DFT results

InAlSb2 (P3m1, trigonal), (11-20)-oriented surface, 4.5 Å thick | GGA-PBEsol | calculated bandgap energy: 1.4 eV
InAlN2 (Pna2_1, orthorhombic) | GGA-PBE | calculated bandgap energy: 1.6 eV; vs expt.: Al0.5In0.5N (alloy, wurtzite, P63mc): optical gap 2.56 eV (film, sputtered on sapphire, degenerate n-type 10^20-10^21 cm-3, Burstein-Moss shifted)
CdZn2S2Se (I-4m2, tetragonal) | GGA-PBEsol | calculated bandgap energy: 1.3 eV
MgF2 (Pa-3, cubic) | r2SCAN+D4 | calculated bandgap energy: 7.6 eV; vs expt.: MgF2 (P42/mnm): optical gap 11.8 eV (single crystal)
alpha-GeSe (Pnma) | LDA | calculated bandgap energy: 0.6 eV; vs expt.: band gap 1.2 eV (optical)
TaWSi4 (Cmmm) | optB86b-vdW | calculated bandgap energy: 0.0 eV
Ga2AlP3 (Imm2), (010) surface, 17.5 Å film | PBE0@PBE | calculated bandgap energy: 2.5 eV
AlSe (C2/m, monoclinic), isolated sheet, 4-layer stack | HSE06@PBE | calculated bandgap energy: 2.0 eV
AuSn2 (Fm-3m, cubic), (111)-oriented surface, 15.3 Å thick | GGA-PBE | calculated bandgap energy: 0.0 eV; vs expt.: bulk AuSn2 (Pbca): band gap 0 eV (a metal, no gap)
Cs4As3Cl3 (Cm, monoclinic) | HSE06@PBE | calculated bandgap energy: 1.0 eV
Ga3P2As (I-4m2, tetragonal) | r²SCAN | calculated bandgap energy: 1.7 eV
Sn3GeSe8 (P2/m, monoclinic) | HSE06@PBE | calculated bandgap energy: 0.8 eV
PbCdSSe (R3m, rhombohedral), (11-20)-oriented surface, 4.1 Å thick | optB86b-vdW | calculated bandgap energy: 1.8 eV
Hg4ZnS5 (R3m, rhombohedral) | GGA-PBE | calculated bandgap energy: 0.0 eV
GaAs, (110)-oriented surface, 10.1 Å thick | HSE06@PBE | calculated bandgap energy: 1.4 eV; vs expt.: bulk GaAs (zincblende, F-43m): band gap 1.42 eV (300 K, spectroscopic ellipsometry)
ZrTi3O8 (I-42m) | GW (G0W0@PBE) | calculated bandgap energy: 4.0 eV